Nb9PdAs7 (P-6): calculated and measured properties

Volume
- calculated, DFT-r2SCAN: 16.95 Å³/atom
- experiment: 16.84 Å³/atom (295 K, diffraction)